{"formula": "Ga4GeAs2Se", "sg": "I-42m, No. 121", "xc": "r²SCAN+rVV10", "formation energy [eV/atom]": -0.4}
{"formula": "Al2Ca3O6", "sg": "R-3, No. 148", "measured": "Al2Ca3O6 (Pa-3): formation enthalpy -861 kcal/mol, or -3.39 eV/atom (298 K)", "xc": "r²SCAN+rVV10", "formation energy [eV/atom]": -3.3}
{"formula": "Hg3SeS2", "sg": "Imm2, No. 44", "xc": "HSE", "formation energy [eV/atom]": -0.3}
{"formula": "Ga6Mn2Zr3", "sg": "Pmmn, No. 59", "xc": "r²SCAN", "formation energy [eV/atom]": -0.5}
{"formula": "pyrochlore Lu2V2O7", "sg": "Fd-3m", "xc": "r²SCANh", "formation energy [eV/atom]": -3.3}
{"formula": "W3P", "sg": "I-42m", "xc": "GGA-PBEsol", "formation energy [eV/atom]": -0.2}
{"formula": "RbInW2O8", "sg": "P-3m1", "xc": "r²SCAN", "formation energy [eV/atom]": -2.2}
{"formula": "Pb3Tl4Na2", "sg": "C2/m, No. 12", "xc": "r²SCAN", "formation energy [eV/atom]": -0.1}
{"formula": "CaRbCl3", "sg": "R-3c, No. 167", "xc": "r²SCAN+rVV10", "formation energy [eV/atom]": -2.6}
{"formula": "AlFe3Hf2", "sg": "R-3m, No. 166", "xc": "r²SCAN", "formation energy [eV/atom]": -0.3}
{"formula": "In2Pd2Ba", "sg": "P4/nmm, No. 129", "xc": "r²SCAN", "formation energy [eV/atom]": -0.7}
{"formula": "InZnPS", "sg": "R3m, No. 160", "xc": "r²SCAN", "formation energy [eV/atom]": -0.6}
{"formula": "GeS2", "sg": "Pa-3", "measured": "GeS2 (P21/c): formation enthalpy -125 kJ/mol (at 298 K, by fluorine bomb calorimetry)", "xc": "r²SCAN+rVV10", "formation energy [eV/atom]": 0.0}
{"formula": "ZnAuBa", "sg": "P6_3/mmc, No. 194", "xc": "r²SCAN", "formation energy [eV/atom]": -0.6}
{"formula": "Ni2MgGe2", "sg": "I4/mmm, No. 139", "xc": "r²SCAN", "formation energy [eV/atom]": -0.2}
{"formula": "BeRuMo", "sg": "Pnma, No. 62", "xc": "r²SCAN+rVV10", "formation energy [eV/atom]": -0.2}